Q: What does DFT (LDA) give for titanium orthosilicate (F-43m, No. 216) (remark: without LO-TO splitting)?
A: The highest zone-center phonon frequency is 1087 cm⁻¹.

Task: estimate the DFT-PBE result for CuGaTi2O6 (R3) (+0.8% uniaxial strain along [1-100]) (remark: doubtful).
Answer: mean electron effective mass 3.12 electron masses

Q: What does DFT-PBE give for stishovite (silica) (P = 3 GPa)?
A: The lattice constant a is 4.214 Å, the lattice constant c is 2.688 Å, the density is 4.180 g/cm³, the mean distance to the nearest neighbour is 1.772 Å, the shortest distance from Si to its first shell of neighbours is 1.772 Å and the longest distance from Si to its first shell of neighbours is 1.826 Å.
In the lab, SiO2 (P42/mnm) at ambient pressure shows a = 4.179, c = 2.665 Å (powder). In the lab, SiO2 (stishovite, P42/mnm) at ambient pressure shows a density of 4.3 g/cm³ (approximate value).

Task: estimate the optB88-vdW result for InGa3Se3S (P3m1, No. 156) ((0001) biaxial strain, ε = +2.25%).
Answer: computed band gap 0.2 eV

Q: What does AM05 give for Ti3V3C4Si2 (P3m1, No. 156)?
A: The volume is 11 Å³ per atom.

Q: What does DFT (LDA) give for CdZnSe2 (P3m1, No. 156)?
A: The computed band gap is 0.5 eV.
In experiments on CdZnSe2 (alloy, F-43m), the band gap is 2.1 eV (experimental value quoted from Adachi's 2009 compilation).

Q: What does r²SCAN+rVV10 give for Sc2Ge2Te5 (P-3m1, No. 164)?
A: The volume is 29 Å³ per atom.

Task: estimate the DFT (r2SCAN) result for Mg2GeTiO6 (Cc, No. 9) (using the Mg2GeSiO6 cell parameters).
Answer: hole mass (harmonic mean over directions) 3.027 m_e

Task: estimate the DFT-PBE result for TaW3Si8 (I4/mmm, No. 139) (remark: without LO-TO splitting).
Answer: highest zone-center phonon frequency 421 cm⁻¹

Q: What does DFT-PBEsol give for Mg2ZnO3 (I4/mmm, No. 139) ((001) biaxial strain, ε = -1.6%)?
A: The computed band gap is 2.3 eV.

Q: What does rigid-ion Morse (force field) give for MgZnO2 (Pm)?
A: The volume is 12 Å³ per atom.

Q: What does DFT-PBE give for Pb3SnTi2O9 (Pmm2, No. 25) ((010) plane strained biaxially by +3.6%, remaining dimensions unchanged)?
A: The mean distance to the nearest neighbour is 2.034 Å, the shortest distance from Pb to its first shell of neighbours is 2.447 Å and the longest distance from Pb to its first shell of neighbours is 3.032 Å.

Q: What does optB88-vdW give for 2H-tungsten diselenide (P63/mmc, No. 194) ((0001) plane strained biaxially by +2%, remaining dimensions unchanged) (remark: without LO-TO splitting)?
A: The highest zone-center phonon frequency is 288 cm⁻¹.
When unstrained WSe2 (P63/mmc) is measured, the highest zone-centre phonon is 310 cm⁻¹ (resonant Raman scattering).

Q: What does DFT (r2SCAN) give for KLaSn2O6 (P4/mmm, No. 123) ((001) biaxial strain, ε = +1.6%)?
A: The computed smallest direct gap is 2.591 eV.

Q: What does optB86b-vdW give for Pb4SSeTe2 (Pmm2, No. 25) ((001) biaxial strain, ε = +0.8%) (remark: doubtful: the result may have an error that comes from the set-up or the analysis)?
A: The mean electron effective mass is 0.18 electron masses.

Q: What does DFT-PBEsol give for Ca2HfZrO6 (P4/mmm, No. 123) (P = 10 GPa)?
A: The computed smallest direct gap is 3.649 eV.

Q: What does DFT-PBE give for a sheet of ScSbSeTe2 (on the lattice of AsSbSeTe2)?
A: The electron affinity is 4.2 eV.

Q: What does DFT-PBE give for W3Mo (Pm-3n)?
A: The formation energy is 0.1 eV per atom.

Task: estimate the DFT (r2SCAN) result for MgCoO2 (R-3m).
Answer: volume 9 Å³ per atom

Q: What does DFT-PBE give for cubic Laves phase HfV2 ((001) biaxial strain, ε = +2%)?
A: The computed band gap is 0.0 eV.
Measurements on unstrained HfV2 (C15 Laves (MgCu2 type), Fd-3m) find a band gap of 0 eV (a metal, no gap).

Q: What does r²SCAN+D3(BJ) give for Al3P2As (P3m1)?
A: The formation energy is -0.7 eV per atom.

Q: What does MACE-MPA-0 (machine-learned potential) give for Ni6BGa2 (P-62m, No. 189)?
A: The formation energy is -0.3 eV per atom.

Task: estimate the DFT-PBE result for Ga5NSb4 (Imm2, No. 44).
Answer: formation energy 0.0 eV per atom

Task: estimate the HSE06@PBE result for GeSi2N4 (Cc).
Answer: computed band gap 4.6 eV

Task: estimate the DFT-PBEsol result for Y2ScInN4 (R3m, No. 160).
Answer: hole mass (harmonic mean over directions) 0.423 m_e

Task: estimate the DFT-PBE result for Sn2SiGeO8 (Immm, No. 71) (remark: doubtful).
Answer: mean electronic relative permittivity 4.467 and long-wavelength refractive index (mean over directions) 2.113

Task: estimate the DFT-PBEsol result for lead zirconate (P4mm, No. 99) (remark: without LO-TO splitting).
Answer: highest zone-center phonon frequency 544 cm⁻¹

Task: estimate the DFT (r2SCAN) result for lanthanum hexaboride (Pm-3m, No. 221).
Answer: lattice constant a 4.152 Å, density 4.727 g/cm³ and mean distance to the nearest neighbour 1.859 Å
Measurements on LaB6 (Pm-3m) find a = 4.157 Å (CaB6 type) and a density of 4.73 g/cm³.

Q: What does DFT-PBEsol give for tetragonal PbTiO3 (P4mm) (-2.4% biaxial strain in the (001) plane)?
A: The computed band gap is 1.7 eV.

Q: What does PBEsol+D3(BJ) give for AuAlAsBr (R3m)?
A: The mean electron effective mass is 0.14 electron masses.

Task: estimate the PET-OMat-S (machine-learned potential) result for NbWCr2N2 (P4mm).
Answer: lowest optical phonon at the zone centre (negative if imaginary) 113.7 cm⁻¹

Task: estimate the DFT (r2SCAN) result for SnGeSi2O8 (Pmmm, No. 47).
Answer: lattice constant a 2.858 Å, lattice constant b 6.250 Å, lattice constant c 6.262 Å, density 5.574 g/cm³ and mean distance to the nearest neighbour 1.835 Å